Simulation summary

AgF6KSi [P312, No. 149], point defect Mg_Ag, 1 in 6 | HSE03 | theoretical widest band gap in the vicinity of the Fermi level 2.753 eV | theoretical ε(lowest unoccupied) − ε(highest occupied) 1.250 eV | net spin magnetic moment per cell 1 Bohr magnetons
Ag2BaGeS4 [I222, No. 23], neutral point defect V_S, 32-atom cell | PBEsol | theoretical widest band gap in the vicinity of the Fermi level 0.905 eV | theoretical ε(lowest unoccupied) − ε(highest occupied) 0.905 eV [experimental value: undoped Ag2BaGeS4 (tetragonal, I-42m): band gap 2.02 eV]
akimotoite (MgSiO3) [R-3], Ru substituting for Si, 1 in 14 | HSE06 (remark: doubtful) | theoretical widest band gap in the vicinity of the Fermi level 2.533 eV [experimental value: undoped MgSiO3 (enstatite, Pbca): band gap 8.8 eV (300 K, normal-incidence specular reflectance)]
Ba2LaNbO6 [C2/m], Sr substituting for Ba, 1 in 6 | DSH | theoretical widest band gap in the vicinity of the Fermi level 5.819 eV | theoretical ε(lowest unoccupied) − ε(highest occupied) 5.819 eV
RbNaTa2O6 [P4/mmm], Cs substituting for Rb, 1 in 4 | DD-RSH-CAM | theoretical widest band gap in the vicinity of the Fermi level 4.213 eV | theoretical ε(lowest unoccupied) − ε(highest occupied) 4.213 eV
Ag2BeSe4Sn [I-4, No. 82] | EV93 | theoretical widest band gap in the vicinity of the Fermi level 0.983 eV | theoretical ε(lowest unoccupied) − ε(highest occupied) 0.983 eV
delafossite CuGaO2 [R-3m], Nb substituting for Ga, 14.3% Nb | HSE06 | theoretical widest band gap in the vicinity of the Fermi level 1.774 eV | theoretical ε(lowest unoccupied) − ε(highest occupied) 0.573 eV [experimental value: undoped CuGaO2 (R-3m): band gap 2.55 eV (powder, optical absorption)]
In4Ga2AlAs7 [R3m] | r²SCAN+D4 | theoretical widest band gap in the vicinity of the Fermi level 0.222 eV | theoretical ε(lowest unoccupied) − ε(highest occupied) 0.222 eV
Bi2In2Sb2Te9, point defect Cd_Bi in a sheet, 1 in 4 | HSE06 | theoretical widest band gap in the vicinity of the Fermi level 0.649 eV | theoretical ε(lowest unoccupied) − ε(highest occupied) 0.000 eV
MoN4Zn3 [Pmn21, No. 31], point defect Si_N (site 2 of 3), 1 in 16 | BLYP (remark: doubtful) | theoretical widest band gap in the vicinity of the Fermi level 0.544 eV
NaMg7C12 [C2/m], close pair | HSE06 (remark: doubtful: the cells may be in different spin or electronic states, so their differences needn't come from the stated change) | theoretical widest band gap in the vicinity of the Fermi level 1.613 eV
InAlP2 [Pm], Mg substituting for In (site 3 of 3), 1 in 6 | HSE06 | theoretical widest band gap in the vicinity of the Fermi level 2.004 eV | theoretical ε(lowest unoccupied) − ε(highest occupied) 0.000 eV [experimental value: In0.5Al0.5P (zincblende random alloy, F-43m): smallest direct gap 2.6 eV (film, low-temperature optical absorption)]
In2Te3 [Cm], S substituting for Te (3-fold site), 1 in 21 | M11 | theoretical widest band gap in the vicinity of the Fermi level 5.246 eV | theoretical ε(lowest unoccupied) − ε(highest occupied) 5.246 eV [experimental value: undoped In2Te3 (ZnS type, F-43m): band gap 1.02 eV (298 K)]
VSe2, sheet | HISS | theoretical widest band gap in the vicinity of the Fermi level 1.048 eV | theoretical ε(lowest unoccupied) − ε(highest occupied) 1.048 eV | largest atomic spin magnetic moment 1.285 Bohr magnetons
Cu2KNaTe2 [P-3m1, No. 164], point defect Sb_Te, 1 in 8 | HSE06 (remark: doubtful) | theoretical widest band gap in the vicinity of the Fermi level 1.398 eV | net spin magnetic moment per cell 0.000 Bohr magnetons | largest atomic spin magnetic moment 0.000 Bohr magnetons
β-O7Si2Y2, point defect Ta_Y, 1 in 6 | MS1 | theoretical widest band gap in the vicinity of the Fermi level 4.255 eV | theoretical ε(lowest unoccupied) − ε(highest occupied) 0.485 eV